Calculated properties

Formula & Symmetry & Case & Method & Result & experimental value \\
\hline
ordered Zr$_{1.5}$Ti$_{0.5}$N & Amm2 & - & rSCAN & mean density of states in a window of roughly ±0.4 eV centred on E$_{F}$ 0.492 states/eV per atom & - \\
hafnium molybdenum germanide HfMoGe & Pnma & +1.5% [010] uniaxial strain, lateral dimensions fixed & HSE06 & mean density of states in a window of roughly ±0.4 eV centred on E$_{F}$ 0.324 states/eV per atom; strain energy per atom 2.866 meV atom⁻¹; uniaxial tensile stress (negative in compression) 3.612 GPa & - \\
Ti6C3N2 & C2/m & - & AM05 & mean density of states in a window of roughly ±0.4 eV centred on E$_{F}$ 0.355 states/eV per atom & - \\
AlB2-type manganese diboride & - & +1.5% [1-100] uniaxial strain & EV93 & mean density of states in a window of roughly ±0.4 eV centred on E$_{F}$ 0.212 states/eV per atom; largest single-site spin moment (m$_{max}$) 2.671 μB & unstrained MnB2 (P6/mmm): ordered moment 2.6 μB (powder, for Mn, neutron diffraction) \\